Simulation summary

- Nb3In (Cmmm, #65): PBEsol volume 18.4 Å³/atom; vs measured: Nb3In (Pm-3n): volume 18.64 Å³/atom (diffraction)
- Zn2ZrTi (P4mm): PET-OMAD-S (machine-learned potential) (remark: without LO-TO splitting) top optical phonon 238 cm-1